When AlPO4 (P3121) is measured, the electronic permittivity is 2.35 (along c, optical value quoted from Weber's handbook).
Task: estimate the r2SCAN result for berlinite aluminum phosphate.
Answer: electronic dielectric permittivity ε_el (r2SCAN meta-GGA) 2.27